{"formula": "AgGaSSe", "sg": "R3m", "xc": "PBE+D3(BJ)", "mass per unit volume [g/cm³]": 5.492, "mean nearest-neighbour distance [Å]": 2.454, "lattice constant a [Å]": 3.569, "length of lattice vector c [Å]": 23.74, "⟨d_NN⟩ (Ag site, 4-fold coordination) [Å]": 2.570}
{"formula": "orthorhombic ordered Ta₀.₅Nb₀.₅N", "sg": "Imm2, No. 44", "xc": "PBEsol", "mass per unit volume [g/cm³]": 11.78, "mean nearest-neighbour distance [Å]": 2.214}
{"formula": "tetragonal Fe₂Co₃Pt₃", "sg": "P4mm, No. 99", "xc": "PBEsol", "mass per unit volume [g/cm³]": 14.48, "mean nearest-neighbour distance [Å]": 2.514, "lattice constant a [Å]": 3.734, "length of lattice vector c [Å]": 7.187, "⟨d_NN⟩ (Pt site, 12-fold coordination) [Å]": 2.666}
{"formula": "orthorhombic ordered Bi₂S₁.₅Te₁.₅", "sg": "Immm, No. 71", "xc": "LDA", "mass per unit volume [g/cm³]": 7.965, "mean nearest-neighbour distance [Å]": 2.895, "lattice constant a [Å]": 4.051, "b [Å]": 6.096, "length of lattice vector c [Å]": 22.20, "⟨d_NN⟩ (Bi site, 6-fold coordination) [Å]": 3.036}
{"formula": "orthorhombic CaLaAl₈", "sg": "Cmmm, No. 65", "xc": "PBE", "mass per unit volume [g/cm³]": 3.072, "mean nearest-neighbour distance [Å]": 2.753, "lattice constant a [Å]": 6.190, "b [Å]": 11.13, "length of lattice vector c [Å]": 6.192, "⟨d_NN⟩ (La site, 16-fold coordination) [Å]": 3.443}
{"formula": "Cu4Sc3GaO8", "sg": "P-3m1", "xc": "PBEsol", "mass per unit volume [g/cm³]": 5.024, "mean nearest-neighbour distance [Å]": 1.884, "lattice constant a [Å]": 3.142, "length of lattice vector c [Å]": 22.68, "⟨d_NN⟩ (Sc site, 6-fold coordination) [Å]": 2.089}
{"formula": "Sr2HfRuO6", "sg": "P4/mmm", "xc": "PBEsol", "mass per unit volume [g/cm³]": 7.137, "mean nearest-neighbour distance [Å]": 2.149, "lattice constant a [Å]": 5.657, "length of lattice vector c [Å]": 4.005, "⟨d_NN⟩ (Hf site, 6-fold coordination) [Å]": 2.024}
{"formula": "γ′-Fe₄C", "xc": "PBEsol", "mass per unit volume [g/cm³]": 7.604, "mean nearest-neighbour distance [Å]": 2.013, "lattice constant a [Å]": 3.718, "⟨d_NN⟩ (C site, 6-fold coordination) [Å]": 1.859}
{"formula": "hexagonal lanthanum disilicide", "sg": "P6/mmm, No. 191", "xc": "PBE", "mass per unit volume [g/cm³]": 4.983, "mean nearest-neighbour distance [Å]": 2.676, "lattice constant a [Å]": 4.148, "length of lattice vector c [Å]": 4.364, "⟨d_NN⟩ (La site, 6-fold coordination) [Å]": 3.240, "expt.": "LaSi2 (ThSi2 type, I41/amd): density = 5.17 g/cm³"}
{"formula": "La4As2O3", "sg": "P-6m2", "xc": "PBE", "mass per unit volume [g/cm³]": 6.051, "mean nearest-neighbour distance [Å]": 2.595, "lattice constant a [Å]": 7.650, "length of lattice vector c [Å]": 4.080, "⟨d_NN⟩ (As site, 6-fold coordination) [Å]": 3.007}
{"formula": "orthorhombic Pb₃SnS₄", "sg": "Cmmm, No. 65", "xc": "PBEsol", "mass per unit volume [g/cm³]": 7.160, "mean nearest-neighbour distance [Å]": 2.913, "lattice constant a [Å]": 8.295, "b [Å]": 11.72, "length of lattice vector c [Å]": 4.144, "⟨d_NN⟩ (S site, 6-fold coordination) [Å]": 2.931}
{"formula": "hexagonal Al₂B₂Sb₃P", "sg": "P6̄m2, No. 187", "xc": "PBE+D3(BJ)", "mass per unit volume [g/cm³]": 4.855, "mean nearest-neighbour distance [Å]": 2.451, "lattice constant a [Å]": 3.487, "length of lattice vector c [Å]": 15.33, "⟨d_NN⟩ (Sb site, 3-fold coordination) [Å]": 2.597}
{"formula": "InGa", "sg": "Pm-3m", "xc": "PBEsol", "mass per unit volume [g/cm³]": 7.048, "mean nearest-neighbour distance [Å]": 3.045, "lattice constant a [Å]": 3.516, "⟨d_NN⟩ (Ga site, 8-fold coordination) [Å]": 3.045}
{"formula": "cubic bismuth", "sg": "Fm3̄m, No. 225", "xc": "PBE", "mass per unit volume [g/cm³]": 10.87, "mean nearest-neighbour distance [Å]": 3.560, "lattice constant a [Å]": 5.035, "⟨d_NN⟩ (Bi site, 12-fold coordination) [Å]": 3.560, "expt.": "Bi (A7, R-3m): density = 9.8 g/cm³ (293 K)"}
{"formula": "hexagonal close-packed osmium", "xc": "r2SCAN", "mass per unit volume [g/cm³]": 22.49, "mean nearest-neighbour distance [Å]": 2.678, "lattice constant a [Å]": 2.740, "length of lattice vector c [Å]": 4.322, "⟨d_NN⟩ (Os site, 12-fold coordination) [Å]": 2.709, "expt.": "density = 22.48 g/cm³ (hcp, 293 K), a = 2.73 Å (hexagonal)"}
{"formula": "Ru2Ga", "sg": "P63/mmc", "xc": "PBEsol", "mass per unit volume [g/cm³]": 10.94, "mean nearest-neighbour distance [Å]": 2.514, "lattice constant a [Å]": 4.337, "length of lattice vector c [Å]": 5.065, "mean first-shell distance at the Ru site [Å]": 2.726}
{"formula": "hexagonal AlB₅As₆", "sg": "P6̄m2, No. 187", "xc": "PBE+D3(BJ)", "mass per unit volume [g/cm³]": 3.846, "mean nearest-neighbour distance [Å]": 2.035, "lattice constant a [Å]": 3.524, "⟨d_NN⟩ (As site, 3-fold coordination) [Å]": 2.035}
{"formula": "Pt2Ir2GeSi3", "sg": "Pm", "xc": "PBEsol", "mass per unit volume [g/cm³]": 13.08, "mean nearest-neighbour distance [Å]": 2.415, "lattice constant a [Å]": 5.456, "b [Å]": 3.571, "length of lattice vector c [Å]": 6.070, "interaxial angle β in the conventional cell [°]": 90.14}
{"formula": "cubic ZrAl", "sg": "Pm3̄m, No. 221", "xc": "PBE", "mass per unit volume [g/cm³]": 5.061, "mean nearest-neighbour distance [Å]": 2.931, "lattice constant a [Å]": 3.385, "⟨d_NN⟩ (Al site, 8-fold coordination) [Å]": 2.931, "expt.": "ZrAl (Cmcm): density = 5.02 g/cm³ (X-ray density, Guinier X-ray diffraction)"}
{"formula": "HfMoZrWO8", "sg": "P2", "xc": "PBEsol", "mass per unit volume [g/cm³]": 7.043, "mean nearest-neighbour distance [Å]": 2.000, "lattice constant a [Å]": 5.659, "b [Å]": 5.657, "length of lattice vector c [Å]": 5.707, "interaxial angle β in the conventional cell [°]": 119.0}
{"formula": "orthorhombic GaScInN₃", "sg": "Imm2, No. 44", "xc": "PBEsol", "mass per unit volume [g/cm³]": 6.744, "mean nearest-neighbour distance [Å]": 2.161, "lattice constant a [Å]": 3.145, "b [Å]": 4.546, "length of lattice vector c [Å]": 9.351, "⟨d_NN⟩ (Ga site, 6-fold coordination) [Å]": 2.185}
{"formula": "rhombohedral Na₄Rh₂HgSi", "sg": "R3m, No. 160", "xc": "LDA", "mass per unit volume [g/cm³]": 6.522, "mean nearest-neighbour distance [Å]": 2.636, "lattice constant a [Å]": 4.542, "length of lattice vector c [Å]": 22.50, "mean first-shell distance at the Na site [Å]": 2.932}
{"formula": "rhombohedral ScIn₂AlO₆", "sg": "R3, No. 146", "xc": "PBE", "mass per unit volume [g/cm³]": 5.646, "mean nearest-neighbour distance [Å]": 2.006, "lattice constant a [Å]": 5.331, "length of lattice vector c [Å]": 14.25, "⟨d_NN⟩ (In site, 6-fold coordination) [Å]": 2.223}
{"formula": "211 MAX phase chromium aluminum carbide", "xc": "PBEsol", "mass per unit volume [g/cm³]": 5.507, "mean nearest-neighbour distance [Å]": 2.116, "lattice constant a [Å]": 2.812, "length of lattice vector c [Å]": 12.60, "⟨d_NN⟩ (Cr site, 3-fold coordination) [Å]": 1.941, "expt.": "density = 5.1 g/cm³, a = 2.859, c = 12.814 Å (hexagonal 211 MAX phase, ceramic, low-incidence XRD)"}
{"formula": "tetragonal SiTi", "sg": "I4̄m2, No. 119", "xc": "r2SCAN", "mass per unit volume [g/cm³]": 3.962, "mean nearest-neighbour distance [Å]": 2.513, "lattice constant a [Å]": 4.838, "length of lattice vector c [Å]": 2.720, "⟨d_NN⟩ (Ti site, 6-fold coordination) [Å]": 2.582, "expt.": "SiTi (orthorhombic, Pnma): density = 4.34 g/cm³ (printed as specific gravity)"}
{"formula": "rhombohedral sodium gallate", "sg": "R3̄m, No. 166", "xc": "PBEsol", "mass per unit volume [g/cm³]": 5.010, "mean nearest-neighbour distance [Å]": 2.109, "lattice constant a [Å]": 2.990, "length of lattice vector c [Å]": 16.02, "⟨d_NN⟩ (Ga site, 4-fold coordination) [Å]": 2.025, "expt.": "NaGaO2 (β-NaFeO2 type, Pna21): density = 3.91 g/cm³"}
{"formula": "Ga6PNAs4", "sg": "Pmm2", "xc": "PBEsol", "mass per unit volume [g/cm³]": 5.272, "mean nearest-neighbour distance [Å]": 2.255, "lattice constant a [Å]": 3.847, "b [Å]": 11.61, "length of lattice vector c [Å]": 5.383}
{"formula": "SrPbTi2O6", "sg": "I4mm", "xc": "PBE", "mass per unit volume [g/cm³]": 6.285, "mean nearest-neighbour distance [Å]": 2.028, "lattice constant a [Å]": 5.534}
{"formula": "rhombohedral TiRe₃S₄Te₄", "sg": "R3m, No. 160", "xc": "r2SCAN", "mass per unit volume [g/cm³]": 7.674, "mean nearest-neighbour distance [Å]": 2.471, "lattice constant a [Å]": 7.023, "length of lattice vector c [Å]": 18.92, "⟨d_NN⟩ (Ti site, 3-fold coordination) [Å]": 2.308}
{"formula": "rhombohedral NbCu", "sg": "R3̄m, No. 166", "xc": "PBEsol", "mass per unit volume [g/cm³]": 8.758, "mean nearest-neighbour distance [Å]": 2.715, "lattice constant a [Å]": 2.715, "length of lattice vector c [Å]": 13.94, "⟨d_NN⟩ (Nb site, 12-fold coordination) [Å]": 2.759}
{"formula": "monoclinic ordered Sn₀.₄Ge₀.₆Se", "sg": "C2/m, No. 12", "xc": "PBEsol", "mass per unit volume [g/cm³]": 6.028, "mean nearest-neighbour distance [Å]": 2.797, "lattice constant a [Å]": 13.47, "b [Å]": 4.037, "length of lattice vector c [Å]": 9.887, "interaxial angle β in the conventional cell [°]": 119.5}
{"formula": "tetragonal CaPbTi₂O₆", "sg": "P4mm, No. 99", "xc": "PBEsol", "mass per unit volume [g/cm³]": 6.044, "mean nearest-neighbour distance [Å]": 1.992, "lattice constant a [Å]": 5.448, "length of lattice vector c [Å]": 4.063, "⟨d_NN⟩ (Ca site, 12-fold coordination) [Å]": 2.793}